Crystal; Space group; Theory; Result; experiment
CaMn3B8O16; #1; r2SCAN+U; calculated minimum direct band gap 4.81 eV; -
Ba2CaPoO6; #1; r2SCANh; "calculated minimum direct band gap 3.22 eV; D_calc 6.48 g/cm3; decomposition energy (negative if stable) 31 meV/atom"; -
K3SbS4; Cmc21; HSE; calculated minimum direct band gap 3.40 eV; -
PdZr2O5; #65; HSE; calculated minimum direct band gap 2.35 eV; -
Sr2ZrTiO6; #87; r2SCANh; "calculated minimum direct band gap 4.02 eV; D_calc 5.32 g/cm3; decomposition energy (negative if stable) 14 meV/atom"; -
Gd7P3Se6; #162; GGA-PBE; calculated minimum direct band gap 0.77 eV; -
Rb2TlSb; Fm-3m; HSE; "calculated minimum direct band gap 1.17 eV; bandgap calculated with spin–orbit coupling (SOC) 0.43 eV"; -
Cd(NH3)I2; #160; HSE; calculated minimum direct band gap 3.45 eV; -
KCuSe; P63/mmc; HSEsol; "calculated minimum direct band gap 1.33 eV; D_calc 4.26 g/cm3; decomposition energy (negative if stable) -29 meV/atom"; -
Na2LaGdTe4; R-3m; r2SCAN+rVV10; calculated minimum direct band gap 1.65 eV; -
ZrO2; I4/mmm; GGA-PBE; calculated minimum direct band gap 4.29 eV; ZrO2 (monoclinic, P21/c): smallest direct gap = 5.3 eV (electron energy loss spectroscopy)
Cs2MnF5; #123; r2SCAN+U; calculated minimum direct band gap 2.40 eV; -
Ba4ZnS5; C2/m; HSE; calculated minimum direct band gap 3.07 eV; -
potassium tantalate; #221; HSE; calculated minimum direct band gap 4.23 eV; smallest direct gap = 4.35 eV (single crystal, spectroscopic ellipsometry)
hexagonal gallium phosphide; -; HSE; "calculated minimum direct band gap 2.13 eV; D_calc 4.09 g/cm3; decomposition energy (negative if stable) 10 meV/atom"; "GaP (P63mc): band gap = 2.19 eV (nanostructure, film, 10 K, photoluminescence excitation); GaP (zinc blende, F-43m): density = 4.138 g/cm³"
beryllium nitride; #167; GGA-PBE; calculated minimum direct band gap 4.27 eV; Be3N2 (Ia-3): band gap = 3.8 eV (film, ellipsometry)